Simulation summary

GeSi3C3Sn (#156) by DFT-r2SCAN => D(E) averaged from about 0.2 eV below to about 0.2 eV above EF 0.121 states/eV per atom
half-Heusler TiPtGe (F-43m) by DFT-PBE => lattice parameter a 5.988 Å, crystallographic density Dx 9.763 g/cm^3, average distance from each atom to its closest neighbor 2.593 Å, shortest Ti nearest-neighbour distance 2.593 Å, maximum distance from Ti to its first-shell neighbors 2.593 Å [experimental value: a = 5.935 Å (powder, diffraction)]
PrN (praseodymium nitride) (#225), (001) plane strained biaxially by +1% by DFT-r2SCAN (remark: doubtful: the cell isn't fully relaxed) => atomic volume 16.5 Å^3/atom [experimental value: unstrained PrN (Fm-3m): volume 17.12 Å³/atom (diffraction)]
h-ScN (P63/mmc) by MS2 (remark: doubtful: it includes the strain energy of another functional's geometry) => formation enthalpy -1.92 eV/atom [experimental value: ScN (Fm-3m): formation enthalpy -1.63 eV/atom (298 K)]
RbC8 (rubidium carbide) (#191), (0001) plane strained biaxially by -2% by r2SCAN+D4 => D(E) averaged from about 0.2 eV below to about 0.2 eV above EF 0.219 states/eV per atom
CdZnSSe (#156), under an applied pressure of 2 GPa by Stillinger-Weber (force field) => atomic volume 23.0 Å^3/atom
CaCdO2 (calcium cadmium oxide) (#123) by MACE-MPA-0 (machine-learned potential) => formation enthalpy -2.14 eV/atom
wurtzite ZnO (P63mc), on the lattice of MgO by DFT-PBE => hole conductivity effective mass (directional harmonic mean) 0.438 m_0 [experimental value: unstrained ZnO (wurtzite, P63mc): hole mass 0.6 m_e (298 K)]
NaLiS (sodium lithium sulfide) (#194) by GW (G0W0@PBE) => theoretical Eg 4.77 eV
SnSi3 (tin silicide) (#42), (010) plane strained biaxially by +0.75% by DFT-PBE => lowest optical phonon frequency at Γ (imaginary shown as negative) 95.76 1/cm
GaP (gallium phosphide), under uniaxial strain of +2% in the [110] direction, other dimensions fixed by PET-OMat-S (machine-learned potential) => lowest optical phonon frequency at Γ (imaginary shown as negative) 332.8 1/cm
intermetallic AgCuAl (#44), +1% axial strain in the [001] direction by DFT-PBE => lattice parameter a 3.148 Å, lattice parameter b 3.148 Å, c lattice constant 8.972 Å, crystallographic density Dx 7.413 g/cm^3, average distance from each atom to its closest neighbor 2.622 Å, shortest Cu nearest-neighbour distance 2.559 Å